{"formula": "BiSb3Se3Te3", "sg": "No. 8", "case": "neutral Te self-interstitial, 30-atom cell", "xc": "r2SCAN", "calculated widest gap in the density of states around EF [eV]": 0.208, "calculated ε(lowest unoccupied) − ε(highest occupied) [eV]": 0.208}
{"formula": "Ta3Si5Ge", "sg": "C2", "xc": "PBEsol", "N(E) within ~0.4 eV of EF [states/eV per atom]": 0.301, "ΔE_mix vs. P6222 TaSi2 and P6222 TaGe2 [meV per atom]": 10.50}
{"formula": "MgNiO2", "sg": "No. 166", "case": "(10-10) slab, 5.2 Å film", "xc": "PBE", "electron work function [eV]": 4.74}
{"formula": "Au4Br3Cl", "sg": "No. 44", "xc": "PBE", "electron effective mass m* [m_e]": 0.96}
{"formula": "Sn3PbSe4", "sg": "No. 221", "xc": "r2SCAN", "volume per atom [A^3/atom]": 27.8}
{"formula": "LaYO3", "sg": "No. 11", "xc": "PBE", "average electronic part of the relative permittivity": 4.609, "orientationally averaged refractive index in the long-wavelength limit": 2.147}
{"formula": "WMoSe4", "sg": "Cc", "case": "sheet, 2 layers", "xc": "HSE06@PBE", "remark": "doubtful", "CBM depth below vacuum [eV]": 3.46}
{"formula": "anhydrite (CaSO4)", "xc": "r²SCAN+D3(BJ)-ATM", "volume per atom [A^3/atom]": 12.6, "experiment": "volume = 12.72 Å³/atom (diffraction)"}
{"formula": "D022 TiAl3", "sg": "No. 139", "case": "(100) slab, 5.7 Å film", "xc": "PBEsol", "electron work function [eV]": 4.41}
{"formula": "K4AgAuSbAs", "sg": "Cm", "xc": "HSE06", "calculated band gap [eV]": 1.45}
{"formula": "PdNiAl3", "sg": "No. 156", "case": "neutral Al self-interstitial, 30-atom cell", "xc": "LDA", "N(E) within ~0.4 eV of EF [states/eV per atom]": 0.229}
{"formula": "InGaAs2", "sg": "No. 31", "case": "(100) slab, 8.3 Å film", "xc": "PET-OMat-S (machine-learned potential)", "specific surface energy [J/m^2]": 0.47}
{"formula": "AgO4I", "sg": "No. 121", "case": "(110) slab, 14.7 Å film", "xc": "PET-OMat-S+D3(BJ) (machine-learned potential)", "specific surface energy [J/m^2]": 0.28}
{"formula": "In2Al2PAs3", "sg": "No. 25", "xc": "PBEsol", "volumetric mass density [g/cm^3]": 4.534, "mean NN distance [angstrom]": 2.472, "lattice parameter along the a axis [angstrom]": 4.114, "unit-cell edge length b [angstrom]": 8.256, "unit-cell parameter c [angstrom]": 5.815, "mean separation ⟨d⟩ between aluminum and its 4 closest neighbors [angstrom]": 2.454}
{"formula": "SnSi5GeC5", "sg": "No. 6", "xc": "PET-MAD-S 1.6 (machine-learned potential)", "VRH shear modulus G [GPa]": 124.9, "Young's modulus E in the Hill approximation [GPa]": 300.4, "highest phonon frequency at q = 0 for the cell used in the calculation [cm-1]": 822.2, "ΔE_mix vs. Pm SnSi5Ge6 and Pm SnSi5C6 [meV per atom]": 250.7, "Poisson's ratio νH in the Hill approximation": 0.203, "HV (empirical estimate) [GPa]": 18.86}
{"formula": "CoNiF4", "sg": "No. 65", "xc": "PBE", "remark": "doubtful", "N(E) within ~0.4 eV of EF [states/eV per atom]": 0.513}
{"formula": "SnSi2", "sg": "No. 44", "case": "(010) slab, 18.4 Å film, hydrogen-capped", "xc": "PBEsol", "CBM depth below vacuum [eV]": 3.97}
{"formula": "Os4Cd3Si3", "sg": "No. 12", "xc": "r2SCAN", "formation energy from the elements [eV/atom]": 0.08}
{"formula": "PtTe", "sg": "R-3m", "xc": "SCAN", "N(E) within ~0.4 eV of EF [states/eV per atom]": 0.425}
{"formula": "orthorhombic NiGe", "sg": "Pnma", "case": "(100) surface, 5.3 Å film", "xc": "LDA", "electron work function [eV]": 4.44}
{"formula": "HfTiSbP", "sg": "P63mc", "case": "As substituting for P, 1 in 8", "xc": "PBE", "substitution energy [eV]": 0.76}
{"formula": "AuInSn", "sg": "R-3m", "xc": "PBE+D3", "N(E) within ~0.2 eV of EF [states/eV per atom]": 0.363}
{"formula": "MoSeTe", "case": "freestanding sheet", "xc": "HSE06", "remark": "doubtful", "ionization potential (IP) [eV]": 5.88}
{"formula": "RuNi", "sg": "No. 123", "case": "(110) slab, 10.9 Å film", "xc": "r2SCAN", "electron work function [eV]": 4.88}